Benchmark for PbSb2Te4 (R-3m)

### Lattice constant a
| source | value | notes |
|---|---|---|
| rev-vdW-DF2 | 4.393 Å | calculated |
| r2SCAN+rVV10 | 4.367 Å | calculated |
| expt. | 4.35 Å | X-ray diffraction |
| expt. | 4.351 Å | trigonal |

### Lattice constant c
| source | value | notes |
|---|---|---|
| r2SCAN+rVV10 | 42.39 Å | calculated |
| rev-vdW-DF2 | 41.74 Å | calculated |
| expt. | 41.712 Å | trigonal |